Compound; Symmetry; Case; Functional; Remark; Result; experimental value
hexagonal Na3Sb; -; biaxially strained by -1.5% in the (0001) plane; WC; -; "orientationally averaged effective hole mass (harmonic average) 0.206 m_0; strain energy per atom 2.447 meV per atom; average in-plane normal stress (+ tensile, − compressive) -0.907 GPa"; -
tetragonal ordered Hf0.75Zr0.25O2; P-42m; -; PET-MAD-S 1.6 (machine-learned potential); -; cell volume per atom 11.2 A^3/atom; -
TaWNi6; P-6m2; -0.8% biaxial strain in the (0001) plane; EAM (force field); -; cell volume per atom 11.7 A^3/atom; -
trigonal Mg2Se3Sn; P-3m1; -; DFT (r2SCAN); -; cell volume per atom 22.9 A^3/atom; -
orthorhombic HfO8Sn3; Pmmm; at 1.5 GPa; DFT-PBEsol; -; "longest O–X distance (X = first-shell neighbor) 2.207 Å; relative volume variation -0.656 %"; -
MoSe2; -; nanosheet, in the unit cell of MoS2; HSE06@PBE; -; calculated VBM–CBM gap 1.82 eV; -
orthorhombic IrNb3Ni2; Pmma; -; DFT-PBE; -; calculated Eg sampled on the k-grid (possibly larger than the full-zone gap, set to 0 when less than 0.1 eV) 0.00 eV; -
rhombohedral Co3Se2Sn2; R-3m; in the unit cell of Co3Sn2S2; DFT-PBEsol; -; net magnetic moment μ 0.09 μ_B/atom; -
rhombohedral CdPb3Se2Te2; R3m; under +1.5% shear between [11-20] and [1-100]; DFT-PBE; -; "orientationally averaged effective hole mass (harmonic average) 0.330 m_0; strain energy per atom 0.336 meV per atom; shearing stress (τ) 0.240 GPa"; -
antifluorite Na2Se; Fm-3m; -; DFT (LDA); -; cell volume per atom 24.7 A^3/atom; volume 26.31 Å³/atom (diffraction)
NiAs-type CrSb; -; -; PET-OMat-S (machine-learned potential); -; cell volume per atom 20.5 A^3/atom; volume 19.88 Å³/atom (diffraction)
tetragonal As2CuGaK; P-4m2; -; PET-OMAD-S (machine-learned potential); -; lowest zone-center optical phonon frequency (negative if imaginary) 56.84 cm⁻¹; -
Ag; Im-3m; -; SevenNet-l3i5 (machine-learned potential); -; cell volume per atom 18.2 A^3/atom; Ag (Fm-3m): volume 17.06 Å³/atom (diffraction)
orthorhombic Hf2O8SiTi; Cmm2; +2% biaxial strain in (100), no Poisson relaxation; DFT-PBE; doubtful; strain energy per atom 15.25 meV per atom; -
hexagonal MoReTe4; P-6m2; at 0.5 GPa; rVV10; -; relative volume variation -1.365 %; -
trigonal LuO3Y; P3m1; -; DFT-PBE; -; effective mass of electrons 0.46 m_0; -
monoclinic Ga4Se7Sn; Pc; +0.5% uniaxial strain parallel to [001]; DFT (r2SCAN); -; calculated Eg (direct) 2.155 eV; unstrained Ga4Se7Sn (monoclinic, Pc): band gap 2.55 eV (single crystal)
monoclinic BrCl2La; Pm; -; PET-OMat-S (machine-learned potential); -; ΔEf -2.48 eV atom⁻¹; -
tetragonal Mg5O6Zn; P4/mmm; -; DFT-PBEsol; -; "lattice constant a 2.986 Å; c 12.66 Å; calculated density 4.162 g cm⁻³; avg. NN distance rNN 2.102 Å"; -
GaAlNP; R3m; -; PET-OMAD-S (machine-learned potential); doubtful: it includes the strain energy of another functional's geometry; ΔEf -0.42 eV atom⁻¹; -
trigonal ordered ZnS0.5Se0.5; P3m1; biaxially strained by -0.5% in the (0001) plane; PBE+U; -; effective mass of electrons 0.16 m_0; -
ZrSi2C3; P63mc; -; DFT-PBE; doubtful; low-frequency dielectric constant 18.0; -
monoclinic Ge2Si2TiZr; C2; -; LDA (VWN); -; D(E) averaged from about 0.2 eV below to about 0.2 eV above EF 0.365 states/eV per atom; -
orthorhombic ordered Ge1.5Si1.5N4; Imm2; biaxially strained by -2% in the (001) plane; DFT-PBEsol; -; "strain energy per atom 11.39 meV per atom; average in-plane normal stress (+ tensile, − compressive) -10.20 GPa"; -